Crystal; Symmetry; Method; Remark; Result; observed
La2RhI2; R-3m, no. 166; r²SCAN+D3; -; formation energy -1.29 eV per atom; -
K2AgFeF6; Fm-3m, no. 225; DFT-r2SCAN; -; "largest atomic moment 3.98 μB; magnetisation 0.00 T; lead of parallel spins over the best other order -10 meV per magnetic atom"; -
scheelite-type AgTcO4; -; DFT-PBE; -; "density 5.10 g/cm³; energy above competing phases -81 meV/atom; cohesive energy 4.78 eV/atom"; -
NaAgCrF6; C2/c; r²SCAN+U; -; formation energy -2.48 eV per atom; -
La2PCl3; Pn-3m, no. 224; r²SCAN+rVV10; -; formation energy -2.30 eV per atom; -
BeClF; P41, no. 76; r²SCANh; -; magnetic moment 0.00 μB per atom; -
Na3Fe4O8; P1, no. 1; DFT-r2SCAN; -; magnetic moment 0.07 μB per atom; -
BaCuSi2O6; Cmcm, no. 63; DFT-r2SCAN; -; formation energy -2.67 eV per atom; -
CaMn3B8O16; P1; r²SCAN+U; the magnetic order is undecided; magnetic moment 0.18 μB per atom; -
Rb2FeAuCl6; I4/mmm, no. 139; r²SCAN+U+rVV10; -; formation energy -1.37 eV per atom; -
C7H5N3S2; P1, no. 1; PBE+D3; -; volume 13.5 Å³ per atom; -
MgPd3HgIn; P3m1, no. 156; DFT-r2SCAN; -; volume 16.9 Å³ per atom; -
CsInI4; P6222, no. 180; DFT-PBE; -; volume 74.9 Å³ per atom; CsInI4 (P21/c): volume 47.41 Å³/atom (diffraction)
EuWON2; P4/mmm, no. 123; DFT-r2SCAN; -; "largest atomic moment 6.58 μB; magnetisation 1.23 T; size of the spin polarisation at Fermi level 81 %; lead of parallel spins over the best other order 10 meV per magnetic atom"; -
AgTiF6; P21/c, no. 14; r²SCAN+U; -; magnetic moment 0.00 μB per atom; -
VSiF6; P-31c, no. 163; r²SCAN+U; -; magnetic moment 0.00 μB per atom; -
NiMnF4; P21/c; r²SCAN+U; -; calculated band gap 3.87 eV; -
HfRhGa5; P4/mmm, no. 123; DFT-r2SCAN; -; "density 8.97 g/cm³; energy above competing phases -5 meV/atom; cohesive energy 4.20 eV/atom; states at Fermi level 0.30 per eV per atom"; -
Tl2NiPdF6; Fm-3m, no. 225; DFT-PBE; -; volume 15.3 Å³ per atom; -
KNiFeF6; F-43m, no. 216; r²SCAN+U; -; formation energy -2.65 eV per atom; -
cerussite (PbCO3); -; r²SCAN+rVV10; -; "density 6.73 g/cm³; energy above competing phases -84 meV/atom; cohesive energy 5.40 eV/atom"; density 6.5 g/cm³ (cerussite, specific gravity), cohesive energy 2358.3 kJ/mol (298.15 K, atomisation enthalpy at 298 K)
Ba2Mg3As2Te2; P2/m, no. 10; r²SCAN+rVV10; -; "density 4.36 g/cm³; energy above competing phases 101 meV/atom; cohesive energy 3.60 eV/atom"; -
orthorhombic NH3BH3; -; r²SCAN+rVV10; -; lattice energy 95.4 kJ/mol; -
Bi2MnGaO6; Cm, no. 8; r²SCAN+U+rVV10; -; calculated least direct gap 1.21 eV; -
CdAs2; I4122; r²SCAN+rVV10; -; "density 5.83 g/cm³; energy above competing phases -25 meV/atom; cohesive energy 2.62 eV/atom"; density 5.8 g/cm³ (tetragonal)
RbMnFeSe3; Ama2, no. 40; r²SCAN+rVV10; -; formation energy -0.88 eV per atom; -
RbPaO3; Pm-3m; DFT-r2SCAN; -; magnetic moment 0.00 μB per atom; -
ScMnCoNi; F-43m; DFT-r2SCAN; -; formation energy -0.33 eV per atom; -
ZnMnGe2N4; P21, no. 4; DFT-r2SCAN; -; magnetic moment 0.00 μB per atom; -
Hf3Ta2Ir3; P63/mcm, no. 193; DFT-r2SCAN; -; "density 16.92 g/cm³; cohesive energy 7.85 eV/atom; states at Fermi level 0.829 per eV per atom"; -
TaVRe2; Fm-3m, no. 225; DFT-r2SCAN; -; "shear modulus 148 GPa; Young's modulus 381 GPa"; -
CsSbP2O7; P1, no. 1; DFT-r2SCAN; -; formation energy -2.17 eV per atom; -